Computed values

DFT-PBE predicts that Sn3Si4C5Ge2 (Cm) (at 4.5 GPa) has a mean density of states in a window of roughly ±0.4 eV centred on E_F of 0.172 states/eV per atom.
optB88-vdW predicts that Mo3ReS8 (Pmm2) (+3% uniaxial strain along [100]) (remark: doubtful) has a mean density of states in a window of roughly ±0.4 eV centred on E_F of 0.271 states/eV per atom.
DFT-PBE gives Ga2Co6Mn3Ge (P-3m1) (-4.5% axial strain along [11-20] at fixed cross-section) (remark: doubtful) a mean density of states in a window of roughly ±0.4 eV centred on E_F of 0.495 states/eV per atom, a spin polarisation in the vicinity of the Fermi level of 68.67 % and a total energy per atom referenced to zero strain of 28.99 meV atom⁻¹.
PW91 predicts that HfTaN2 (Amm2) has a mean density of states in a window of roughly ±0.4 eV centred on E_F of 0.315 states/eV per atom.
DFT-PBE predicts that WMoNi3Al7 (P312) (on the lattice of WMoPt3Al7) has a mean density of states in a window of roughly ±0.4 eV centred on E_F of 0.695 states/eV per atom.
PBE+D3(BJ) gives Fe4AsPCl2 (P4mm) (under biaxial strain of +3% in the (001) plane, other dimensions fixed) a mean density of states in a window of roughly ±0.4 eV centred on E_F of 0.715 states/eV per atom, a spin polarisation in the vicinity of the Fermi level of -13.57 %, a largest atomic spin magnetic moment of 2.350 Bohr magnetons and an avg. in-plane stress (+ = tension) of 4.429 GPa.
DFT-PBEsol predicts that ordered PdNiGe0.75Si1.25 (Pm) (keeping the Co4Ni4Ge3Si5 lattice) has a mean density of states in a window of roughly ±0.4 eV centred on E_F of 0.267 states/eV per atom.
rev-vdW-DF2 predicts that Pd2Se3S (P21) has a mean density of states in a window of roughly ±0.4 eV centred on E_F of 0.261 states/eV per atom.
DFT-PBE predicts that Ga5SbAs6 (Pmm2) has a mean density of states in a window of roughly ±0.4 eV centred on E_F of 0.190 states/eV per atom.
In the lab, unstrained YMn6Sn6 (P6/mmm) shows an ordered moment of 2.25 μB (for Mn, 2 K, neutron diffraction). PW91 gives Y166 (P6/mmm) (+1.2% strain applied along the [0001] axis) a mean density of states in a window of roughly ±0.4 eV centred on E_F of 0.604 states/eV per atom, a spin polarisation in the vicinity of the Fermi level of -18.50 % and a largest atomic spin magnetic moment of 2.357 Bohr magnetons.
DFT (r2SCAN) gives IrTiW2O8 (Cmm2) a mean density of states in a window of roughly ±0.4 eV centred on E_F of 0.334 states/eV per atom.
DFT-PBEsol gives Ni9PtFeMn (P4mm) a mean density of states in a window of roughly ±0.4 eV centred on E_F of 1.135 states/eV per atom, a spin polarisation in the vicinity of the Fermi level of -35.10 % and a largest atomic spin magnetic moment of 3.221 Bohr magnetons.
DFT-PBE predicts that Mo4Ta2CN5 (P3m1) (biaxial ε_∥ = -2%, (0001) plane) has a mean density of states in a window of roughly ±0.4 eV centred on E_F of 0.376 states/eV per atom, a total energy per atom referenced to zero strain of 18.09 meV atom⁻¹ and an avg. in-plane stress (+ = tension) of -14.21 GPa.
DFT-PBE predicts that SnWS2Te2 (Imm2) (biaxial ε_∥ = -0.5%, (100) plane) has a mean density of states in a window of roughly ±0.4 eV centred on E_F of 0.440 states/eV per atom.
DFT (LDA) gives WTa5N6 (Pmm2) a mean density of states in a window of roughly ±0.4 eV centred on E_F of 0.206 states/eV per atom.
DFT (LDA) gives pentatungsten trisilicide (I4/mcm) a mean density of states in a window of roughly ±0.4 eV centred on E_F of 0.543 states/eV per atom.
optB88-vdW predicts that NaNb4O5F (P4/mmm) (-1% biaxial strain in the (001) plane) has a mean density of states in a window of roughly ±0.4 eV centred on E_F of 0.239 states/eV per atom, a total energy per atom referenced to zero strain of 4.199 meV atom⁻¹ and an avg. in-plane stress (+ = tension) of -5.215 GPa.
PBE+U gives VBaO2S (Pmm2) (moments aligned ferromagnetically) a mean density of states in a window of roughly ±0.4 eV centred on E_F of 0.138 states/eV per atom, a spin polarisation in the vicinity of the Fermi level of 97.83 % and a largest atomic spin magnetic moment of 1.000 Bohr magnetons.
DFT (r2SCAN) gives VTaSi4 (C222) a mean density of states in a window of roughly ±0.4 eV centred on E_F of 0.360 states/eV per atom and an energy relative to the P2 ordering of -1.781 meV atom⁻¹.
GFN1-xTB (tight binding) gives NbW3S8 (P-6m2) a mean density of states in a window of roughly ±0.4 eV centred on E_F of 0.257 states/eV per atom, a modulus of rigidity (Hill average) of 27.75 GPa, a Young's modulus E in the Hill approximation of 72.20 GPa, a stiffness matrix element C11 of 179.8 GPa, a stiffness matrix element C12 of 40.66 GPa and a stiffness matrix element C13 of 14.79 GPa.
DFT (LDA) gives Sc2BN3 (C2/m) a mean density of states in a window of roughly ±0.4 eV centred on E_F of 0.081 states/eV per atom.
DFT-PBE gives MoWN2 (P-6) (on the lattice of ZrWN2) a mean density of states in a window of roughly ±0.4 eV centred on E_F of 0.911 states/eV per atom.
LAK gives In3Ag12Au (Pmmm) a mean density of states in a window of roughly ±0.4 eV centred on E_F of 0.276 states/eV per atom.
DFT (r2SCAN) gives CoNb4Si (P4/mcc) a mean density of states in a window of roughly ±0.4 eV centred on E_F of 0.843 states/eV per atom.
DFT-PBEsol predicts that Al3Hf2C4 (P6_3/mmc) has a mean density of states in a window of roughly ±0.4 eV centred on E_F of 0.100 states/eV per atom.
DFT (LDA) predicts that NbSiC2 (P3m1) has a mean density of states in a window of roughly ±0.4 eV centred on E_F of 0.229 states/eV per atom.
rev-vdW-DF2 predicts that ordered SnW0.5Mo0.5Se4 (Imm2) (-2.4% strain applied along the [001] axis) has a mean density of states in a window of roughly ±0.4 eV centred on E_F of 0.350 states/eV per atom, a total energy per atom referenced to zero strain of 4.445 meV atom⁻¹ and a σ (uniaxial, tension positive) of -2.354 GPa.
DFT-PBE gives CuCoTa (Cmcm) (+3% shear, axes [001] and [010]) a mean density of states in a window of roughly ±0.4 eV centred on E_F of 1.150 states/eV per atom, a spin polarisation in the vicinity of the Fermi level of -3.16 % and a largest atomic spin magnetic moment of 0.973 Bohr magnetons.
DFT (r2SCAN) predicts that NbTi3O8 (P2/m) (+2% biaxial strain in the (010) plane) (remark: doubtful) has a mean density of states in a window of roughly ±0.4 eV centred on E_F of 0.288 states/eV per atom.
LAK predicts that L10 PdMn (remark: doubtful: the run may have ended in a false, metastable or unconverged electronic or spin state) has a mean density of states in a window of roughly ±0.4 eV centred on E_F of 0.323 states/eV per atom.
SCAN gives Mo2WTaSi8 (I-4m2) a mean density of states in a window of roughly ±0.4 eV centred on E_F of 0.227 states/eV per atom.
DFT-PBEsol predicts that ZrNbSi2O8 (I-4m2) (+1.2% strain applied along the [001] axis) has a mean density of states in a window of roughly ±0.4 eV centred on E_F of 0.250 states/eV per atom, a total energy per atom referenced to zero strain of 1.854 meV atom⁻¹ and a σ (uniaxial, tension positive) of 4.696 GPa.